Calculated properties

| Formula | Space group | Method | Hubbard-I f-ion valence | VB → f electron transfer energy in the Hubbard-I limit [eV] |
|---|---|---|---|---|
| KEuO2 | R-3m, no. 166 | the Hubbard-I limit (on PBEsol, with multiplets scaled to measurement) | 3 | 3.2 |
| Ce3Au3Sb4 | I-43d | the Hubbard-I limit (on PBEsol, with multiplets scaled to measurement) | 3 | 3.8 |